monoclinic SiS2 (space group P21/c), under biaxial strain of +1% in the (100) plane by PET-OMAD-S+D3(BJ) (machine-learned potential) (remark: without LO-TO splitting) => highest zone-center phonon frequency 594 cm⁻¹ [experiment: unstrained SiS2 (bulk chain structure of edge-sharing tetrahedra, Ibam): highest zone-centre phonon 630 cm⁻¹ (Raman)]
rhombohedral ordered Ga0.5Al0.5As0.25Sb0.75 (space group R3m) by LDA (remark: without LO-TO splitting) => highest zone-center phonon frequency 339 cm⁻¹
tetragonal AgIn (space group P4/mmm), under biaxial strain of -0.5% in the (100) plane by PBEsol (remark: without LO-TO splitting) => highest zone-center phonon frequency 127 cm⁻¹
GeNbO4 (space group R-3m) by MACE-MPA-0 (machine-learned potential) (remark: without LO-TO splitting) => highest zone-center phonon frequency 562 cm⁻¹
alpha-cristobalite GeO2 (space group P41212), +2.4% biaxial strain in the (001) plane, other dimensions held by PBEsol (remark: without LO-TO splitting) => highest zone-center phonon frequency 914 cm⁻¹ [experiment: unstrained GeO2 (rutile-type, P42/mnm): highest zone-centre phonon 873 cm⁻¹ (300 K, micro-Raman spectroscopy)]
δ-NbN, in the HfN lattice by MACE-MPA-0 (machine-learned potential) (remark: without LO-TO splitting) => highest zone-center phonon frequency 280 cm⁻¹
ZrSe2, sheet, -2.4% uniaxial strain along the shortest lattice vector by GFN1-xTB (tight binding) (remark: without LO-TO splitting) => highest zone-center phonon frequency 215 cm⁻¹
sulvanite-type Cu3TaS4 (space group P-43m) by PBEsol (remark: without LO-TO splitting) => highest zone-center phonon frequency 414 cm⁻¹ [experiment: Cu3TaS4 (P-43m): highest zone-centre phonon 413 cm⁻¹ (nanostructure, Raman)]
3C-SiC (space group F-43m), -2% biaxial strain in the (111) plane by PBEsol (remark: without LO-TO splitting) => highest zone-center phonon frequency 826 cm⁻¹ [experiment: unstrained SiC (3C (zinc blende), F-43m): highest zone-centre phonon 797.5 cm⁻¹ (292 K, FTIR reflectance)]
rhombohedral Ag3SbO3 (space group R3c) by MACE-MPA-0 (machine-learned potential) (remark: without LO-TO splitting) => highest zone-center phonon frequency 546 cm⁻¹
rhombohedral Cu3Zn2 (space group R-3m) by PET-MAD-S 1.6 (machine-learned potential) (remark: without LO-TO splitting) => highest zone-center phonon frequency 237 cm⁻¹
Ta4NbHfC4 (space group C2/m) by PET-OMat-S (machine-learned potential) (remark: without LO-TO splitting) => highest zone-center phonon frequency 668 cm⁻¹
monoclinic ordered AlTe0.25Se0.25S0.5 (space group Pm) by LDA (remark: without LO-TO splitting) => highest zone-center phonon frequency 470 cm⁻¹
Rb2Ca2AsSb (space group P4mm), +1% biaxial strain in the (001) plane by PBEsol (remark: without LO-TO splitting) => highest zone-center phonon frequency 204 cm⁻¹
niccolite (NiAs) by PBEsol (remark: without LO-TO splitting) => highest zone-center phonon frequency 297 cm⁻¹
InGaS3 (space group R32) by MACE-MPA-0 (machine-learned potential) (remark: without LO-TO splitting) => highest zone-center phonon frequency 322 cm⁻¹
cubic ordered Mg0.25Hg0.25Zn0.5 (space group Fm-3m), in the MgAuZn2 lattice by PET-OMat-S (machine-learned potential) (remark: without LO-TO splitting) => highest zone-center phonon frequency 240 cm⁻¹
Hf3SnO8 (space group P-43m) by r²SCAN (remark: without LO-TO splitting) => highest zone-center phonon frequency 735 cm⁻¹
PtCu (space group P4/mmm) by PBE (remark: without LO-TO splitting) => highest zone-center phonon frequency 218 cm⁻¹
tetragonal ordered Ga0.75Al0.25As (space group I-42m), under biaxial strain of +1.5% in the (100) plane by r²SCAN (remark: without LO-TO splitting) => highest zone-center phonon frequency 356 cm⁻¹
WSTe, sheet, +1% equibiaxial in-plane strain by PET-MAD-S 1.6+D3(BJ) (machine-learned potential) (remark: without LO-TO splitting) => highest zone-center phonon frequency 376 cm⁻¹
hexagonal TiSiC2 (space group P63mc), +3% biaxial (0001) strain at constant perpendicular cell length by PBEsol (remark: without LO-TO splitting) => highest zone-center phonon frequency 754 cm⁻¹
hexagonal AlCu (space group P-6m2), under biaxial strain of +1.6% in the (0001) plane by vdW-DF2 (remark: without LO-TO splitting) => highest zone-center phonon frequency 277 cm⁻¹
HfZrTi2O8 (space group Cmm2), -0.5% uniaxial strain along [100] by PET-MAD-S 1.6 (machine-learned potential) (remark: without LO-TO splitting) => highest zone-center phonon frequency 801 cm⁻¹
delta-HfN by LDA (remark: without LO-TO splitting) => highest zone-center phonon frequency 522 cm⁻¹
tetragonal CdPbSe2 (space group P-4m2) by PBE (remark: without LO-TO splitting) => highest zone-center phonon frequency 152 cm⁻¹
orthorhombic tridymite (SiO2) (space group C2221), +1.6% [100] uniaxial strain by PBE (remark: without LO-TO splitting) => highest zone-center phonon frequency 1216 cm⁻¹ [experiment: unstrained SiO2 (rutile (stishovite), P42/mnm): highest zone-centre phonon 967 cm⁻¹ (Raman scattering)]
orthorhombic HfO2 (space group Pbcn) by PBEsol (remark: without LO-TO splitting) => highest zone-center phonon frequency 785 cm⁻¹ [experiment: HfO2 (P21/c): highest zone-centre phonon 773 cm⁻¹ (Raman scattering)]
C (space group R-3m), -1% biaxial strain in the (0001) plane by GFN1-xTB (tight binding) (remark: without LO-TO splitting) => highest zone-center phonon frequency 1565 cm⁻¹ [experiment: unstrained C (diamond, Fd-3m): highest zone-centre phonon 1332 cm⁻¹ (single crystal, T2g, Raman)]
tetragonal TiNiCuCd (space group P4mm) by MACE-MPA-0 (machine-learned potential) (remark: without LO-TO splitting) => highest zone-center phonon frequency 232 cm⁻¹
trigonal ordered Hg0.5Cd0.5Se (space group P3m1) by Stillinger-Weber (force field) (remark: without LO-TO splitting) => highest zone-center phonon frequency 249 cm⁻¹
SrGe2 (space group P-3m1) by PBEsol (remark: without LO-TO splitting) => highest zone-center phonon frequency 221 cm⁻¹